Within HSE, LuRuO4 [P21/c] is found to have a calculated band gap of 1.5 eV. MnRuF8 [C2221] was studied in r²SCAN+U, where its calculated band gap equals 1.3 eV. Rb3Sc3Sn2Se10 [C2/m] was studied in HSE, where its calculated band gap equals 1.2 eV. Within r²SCAN, Ca3FeIrO6 [R-3c] is found to have a volume of 12 Å³/atom. Within r²SCAN, YbOsB4 [Cmmm] is found to have a shear modulus of 196 GPa and a Young's modulus of 460 GPa. cobalt metavanadate [C2] was studied in r²SCAN+U, where its net moment equals 0.0 μB/atom. In experiments on CoV2O6 (P-1), the saturation moment per atom is 0.3222 μB (powder, in a saturating field, 2 K, magnetisation isotherm). Within r²SCAN, FePd2Cu [I4/mmm] is found to have a largest atomic moment of 3.45 μB, a magnetisation of 0.85 T, a size of the spin polarisation at Fermi level of 46 % and a lead of parallel spins over the best other order of 80 meV per magnetic atom. Within HSE, BaAgH3 [Pm-3m] is found to have a density of 5.90 g/cm³ and an energy above competing phases of 44 meV/atom. Within r²SCAN+rVV10, thallium hafnium chloride [Fm-3m] is found to have a net moment of 0.0 μB/atom. Within r²SCAN+U, Na2NiF6 [P321] is found to have a volume of 13 Å³/atom. Cs2InGaBr6 [Fm-3m] was studied in DD-r²SCANH with spin-orbit coupling, where its excess of the least direct gap over the band gap by DD-r2SCANH equals 0.74 eV. LiFeVO4F [P-1] was studied in r²SCAN+U, where its net moment equals 0.0 μB/atom. Li2BaSrI6 [Amm2] was studied in r²SCAN, where its density equals 4.63 g/cm³, its energy above competing phases equals 13 meV/atom and its cohesive energy equals 3.21 eV/atom. BaCdOS [P63mc] was studied in r²SCAN, where its density equals 5.17 g/cm³ and its cohesive energy equals 4.12 eV/atom. Within r²SCAN, B19 nitinol [Pmma] is found to have a net moment of 0.0 μB/atom. Within r²SCAN, KAuTe [Ibam] is found to have an energy of formation of -0.7 eV/atom. Within r²SCAN, Cs2AgBiF6 [Fm-3m] is found to have a density of 5.64 g/cm³ and a cohesive energy of 3.66 eV/atom. Within r²SCAN+rVV10, NbNi7Te3 [Cmcm] is found to have a volume of 17 Å³/atom. Within r²SCAN, CaPb2F6 [I4/mmm] is found to have a volume of 16 Å³/atom. Within r²SCAN+U, CoMnO2 [Pmc21] is found to have a net moment of 0.5 μB/atom. Within r²SCAN, SrMgSe2 [R-3m] is found to have a volume of 25 Å³/atom. CsAlI4 [I-4] was studied in an optimally tuned hybrid with spin-orbit coupling, where its calculated band gap equals 5.9 eV. Sr2CdN2 [I4/mmm] (spin polarization neglected) was studied in r²SCAN, where its calculated least direct gap equals 0.95 eV. Within r²SCAN, Cs4SrS3 [Cmc21] is found to have an energy of formation of -1.5 eV/atom.